First-principles data

PBEsol gives Na2VNbO6 in Fm-3m, cubic a wavenumber of the lowest-lying optical phonon at the Brillouin zone centre (negative if imaginary) of -318.1 cm⁻¹.

r²SCAN predicts that AgRu3 in Pm-3m (remark: doubtful) has a wavenumber of the lowest-lying optical phonon at the Brillouin zone centre (negative if imaginary) of 85.29 cm⁻¹.

PBEsol gives inverse perovskite Ti3InN ([110] axis strained by +2.25%, remaining dimensions unchanged) a wavenumber of the lowest-lying optical phonon at the Brillouin zone centre (negative if imaginary) of 156.3 cm⁻¹.

PBEsol gives dolomite-type BaB2TiO6 (+1% uniaxial deformation along [0001]) a wavenumber of the lowest-lying optical phonon at the Brillouin zone centre (negative if imaginary) of 84.11 cm⁻¹, a direction-averaged optical dielectric constant of 4.165, a polarization-averaged long-wavelength refractive index of 2.041 and a ne − no of -0.257.

MEAM (force field) gives B2 PdAl (+1% (110) biaxial strain, out-of-plane dimension fixed) a wavenumber of the lowest-lying optical phonon at the Brillouin zone centre (negative if imaginary) of 241.1 cm⁻¹.

PBEsol gives Heusler NbRu2Al a wavenumber of the lowest-lying optical phonon at the Brillouin zone centre (negative if imaginary) of 203.4 cm⁻¹.

SevenNet-0+D3(BJ) (machine-learned potential) gives HZO in I41/a, tetragonal a wavenumber of the lowest-lying optical phonon at the Brillouin zone centre (negative if imaginary) of 39.02 cm⁻¹.

PBEsol predicts that BaTi2SnO6 in P4/mmm, tetragonal has a wavenumber of the lowest-lying optical phonon at the Brillouin zone centre (negative if imaginary) of -175.3 cm⁻¹.

PET-OMat-S (machine-learned potential) gives CrTiCN in R3m, rhombohedral a wavenumber of the lowest-lying optical phonon at the Brillouin zone centre (negative if imaginary) of 138.2 cm⁻¹.

MACE-MPA-0 (machine-learned potential) gives Pb2ScTaO6 in Amm2 a wavenumber of the lowest-lying optical phonon at the Brillouin zone centre (negative if imaginary) of 38.97 cm⁻¹.

MACE-MPA-0 (machine-learned potential) predicts that Fe2CoMn in P4/mmm, tetragonal has a wavenumber of the lowest-lying optical phonon at the Brillouin zone centre (negative if imaginary) of 123.5 cm⁻¹.

r²SCAN predicts that In2GaAl3N6 in P3m1, trigonal (at 10 GPa) has a wavenumber of the lowest-lying optical phonon at the Brillouin zone centre (negative if imaginary) of 55.41 cm⁻¹, a direction-averaged optical dielectric constant of 5.228 and a polarization-averaged long-wavelength refractive index of 2.287.

SevenNet-0 (machine-learned potential) predicts that LaPb2NbO6 in P4/mmm, tetragonal has a wavenumber of the lowest-lying optical phonon at the Brillouin zone centre (negative if imaginary) of -348.1 cm⁻¹.

PET-MAD-S 1.6 (machine-learned potential) gives TaMoC2 in C2/m a wavenumber of the lowest-lying optical phonon at the Brillouin zone centre (negative if imaginary) of -83.27 cm⁻¹.

Experimentally, unstrained SrCl2 (Fm-3m) has an electronic permittivity of 2.86 (Lorentz-oscillator analysis of infrared reflectivity) and a refractive index of 1.6. PBEsol predicts that cubic strontium chloride (biaxial ε∥ = +2%, (001) plane) has a wavenumber of the lowest-lying optical phonon at the Brillouin zone centre (negative if imaginary) of 129.1 cm⁻¹, a direction-averaged optical dielectric constant of 2.973, a polarization-averaged long-wavelength refractive index of 1.724 and a ne − no of -0.005.

PET-OMat-S (machine-learned potential) predicts that Ta3Ru3P2 in Pm, monoclinic (remark: doubtful: it relaxed to a cell whose proportions differ from the given one's by over 8%) has a wavenumber of the lowest-lying optical phonon at the Brillouin zone centre (negative if imaginary) of 92.28 cm⁻¹.

MACE-MPA-0 (machine-learned potential) gives Ag6AlPb in Pmm2, orthorhombic a wavenumber of the lowest-lying optical phonon at the Brillouin zone centre (negative if imaginary) of 38.18 cm⁻¹.

PBE+D3 predicts that SnSiO4 in Cmmm has a wavenumber of the lowest-lying optical phonon at the Brillouin zone centre (negative if imaginary) of 136.1 cm⁻¹.

MACE-MPA-0 (machine-learned potential) gives PtIrSi2 in Pmn21, orthorhombic a wavenumber of the lowest-lying optical phonon at the Brillouin zone centre (negative if imaginary) of 52.82 cm⁻¹.

PET-OMAD-S (machine-learned potential) gives Zr4AlSn in P-6m2, hexagonal a wavenumber of the lowest-lying optical phonon at the Brillouin zone centre (negative if imaginary) of 76.89 cm⁻¹.

PBE gives CuIn in R-3m, rhombohedral (at 20 GPa) a wavenumber of the lowest-lying optical phonon at the Brillouin zone centre (negative if imaginary) of 130.5 cm⁻¹.

MACE-MPA-0+D3(BJ) (machine-learned potential) gives scandium aluminate in R3m, rhombohedral a wavenumber of the lowest-lying optical phonon at the Brillouin zone centre (negative if imaginary) of 114.2 cm⁻¹.

PBEsol predicts that NaGa4 in I4/mmm (+0.5% uniaxial strain along [001]) has a wavenumber of the lowest-lying optical phonon at the Brillouin zone centre (negative if imaginary) of 57.89 cm⁻¹.

GFN1-xTB (tight binding) predicts that GaAlAs2 in P3m1, trigonal (biaxial ε∥ = +1%, (0001) plane) has a wavenumber of the lowest-lying optical phonon at the Brillouin zone centre (negative if imaginary) of 44.32 cm⁻¹.

MACE-MPA-0 (machine-learned potential) gives YPdInO4 in I4mm a wavenumber of the lowest-lying optical phonon at the Brillouin zone centre (negative if imaginary) of -136.0 cm⁻¹.

SevenNet-0 (machine-learned potential) predicts that YNbPt2 in Amm2 has a wavenumber of the lowest-lying optical phonon at the Brillouin zone centre (negative if imaginary) of 55.33 cm⁻¹.

PET-OMat-S (machine-learned potential) predicts that orthorhombic perovskite barium titanate has a wavenumber of the lowest-lying optical phonon at the Brillouin zone centre (negative if imaginary) of 39.96 cm⁻¹.

PBEsol predicts that KH2PO3S in Cm, monoclinic (+1% (010) biaxial strain, out-of-plane dimension fixed) has a wavenumber of the lowest-lying optical phonon at the Brillouin zone centre (negative if imaginary) of 77.16 cm⁻¹, a direction-averaged optical dielectric constant of 2.763 and a polarization-averaged long-wavelength refractive index of 1.662.

PET-OMat-S+D3(BJ) (machine-learned potential) predicts that Al4AsSb3 in R3m (+1% biaxial strain in the (0001) plane) has a wavenumber of the lowest-lying optical phonon at the Brillouin zone centre (negative if imaginary) of 39.39 cm⁻¹.

PBEsol predicts that CuAuBrI in Pmm2, orthorhombic has a wavenumber of the lowest-lying optical phonon at the Brillouin zone centre (negative if imaginary) of -28.06 cm⁻¹.

PET-OMat-S (machine-learned potential) gives Ni2PCl in P3m1, trigonal a wavenumber of the lowest-lying optical phonon at the Brillouin zone centre (negative if imaginary) of 67.98 cm⁻¹.

revPBE predicts that MoSi2-type AlAu2 (at the lattice parameters of MnAu2) has a wavenumber of the lowest-lying optical phonon at the Brillouin zone centre (negative if imaginary) of 86.78 cm⁻¹.